First-principles data

Q: What does r2SCAN give for Al2MoFe3 [P3m1]?
A: The electronic DOS in a window of about ±0.4 eV centered on the Fermi energy is 0.615 states/eV per atom, the spin polarization near the Fermi level is 17.66 %, the maximum phonon frequency at Γ (simulation cell) is 417.7 1/cm, the maximum local spin moment is 2.703 μ_B and the energy of mixing ΔE_mix (reference states: Fe2Al and Mo2Al, both in space group P-3m1) is 125.3 meV atom⁻¹.

Q: What does HSE06 give for Ti2Ni [I4/mmm]?
A: The V/N is 14.4 Å3/atom.
In the lab, Ti2Ni (Fd-3m) shows a volume of 15.11 Å³/atom (diffraction).

Task: estimate the SCAN result for PtNb2Si2 [Immm].
Answer: ΔHf -0.83 eV/atom

Q: What does PBEsol give for WNbSi [Pnma] (remark: without LO-TO splitting)?
A: The maximum zone-center phonon frequency (no LO-TO splitting) is 456 1/cm.

Task: estimate the PET-OMat-S (machine-learned potential) result for Cd2SeS [P-4m2] (3 + 3 superlattice) (remark: doubtful: the k-mesh, or the interpolation on it, may be too coarse).
Answer: κl,avg (300 K) 8.009 W/mK, c-axis lattice thermal conductivity at 300 K 7.481 W/mK and lattice thermal conductivity (κxx + κyy + κzz)/3 at 300 K with one isotope per element 8.220 W/mK

Task: estimate the PBEsol result for silver hexafluorophosphate [Fm-3m].
Answer: lowest zone-centre optic mode frequency (negative when imaginary) -51.10 1/cm, mean electronic dielectric constant ε∞ 1.939, static refractive index n(0) averaged over directions 1.392 and refractive index difference ne − no 0.000

Task: estimate the PBEsol result for VTa2Si2 [P4/mbm].
Answer: ΔHf -0.59 eV/atom

Q: What does PBEsol give for BaSrScSbO6 [F-43m]?
A: The Debye temperature ΘD from the average sound velocity is 557.4 K.